Calculations on a 2D sheet of trigonal SbSeCl in P3m1 (2-layer-thick film) with HSE06+D3(BJ) (remark: doubtful) yield an ionization potential (IP) of 5.40 eV. Calculations on the orthorhombic VTi2Si2Ge (1 0 0) surface in Cmmm (10.6 Å thick) with DFT-HSE06 yield a workfunction of 4.09 eV. With DFT-PBEsol, we obtain for the tetragonal RhIr2 (0 0 1) surface in I41/amd (17.2 Å thick) an E_surf of 3.07 J m⁻². Calculations on the (010) surface of Cd4S3Te in Cm (10.6 Å film) with DFT-HSE06 yield a computed minimum vertical band gap of 2.371 eV. With rev-vdW-DF2, we obtain for a 2D sheet of monoclinic ReMo3WS10 in Cm (1L nanosheet) a D(E) averaged from about 0.2 eV below to about 0.2 eV above EF of 0.330 states/eV per atom. With DFT (LDA), we obtain for the hexagonal Ni5Pd (10-10) surface in P-62m (3.8 Å thick) a D(E) averaged from about 0.2 eV below to about 0.2 eV above EF of 1.844 states/eV per atom, a spin polarization ratio near the Fermi energy of -81.56 % and a largest local magnetic moment (spin contribution) of 0.802 μB. Calculations on the trigonal Hf2ScN3 (10-10) surface in P-3m1 (13.7 Å thick) with DFT-PBEsol yield a D(E) averaged from about 0.2 eV below to about 0.2 eV above EF of 0.298 states/eV per atom. Calculations on zinc at the sulfur position in β-gallium(II) sulfide in P63/mmc (1-in-16 replacement) with DFT-r2SCAN (remark: doubtful: it includes the strain energy of another functional's geometry) yield a substitutional energy of 3.88 eV. Experiment gives Mo0.6W0.4S2 (alloy, P63/mmc) an optical gap of 1.83 eV (film, 5.2 nm, A exciton peak in optical transmission). Calculations on a sheet of W2Mo3S10 in Cm (2 layers) with r2SCAN+rVV10 yield a computed minimum vertical band gap of 1.770 eV. Calculations on a 2D sheet of rhombohedral GeTiSe3 in R-3 (2-layer-thick film) with DFT-r2SCAN yield a computed band gap of 0.30 eV. Calculations on orthorhombic MgCa3O4 in Cmmm with DFT-PBEsol yield a bulk modulus B of 123 GPa. Calculations on tetragonal Ga3AlAu2Cu2Ta16 in I422 with DFT-PBEsol yield a volume of 16.7 Å3/atom.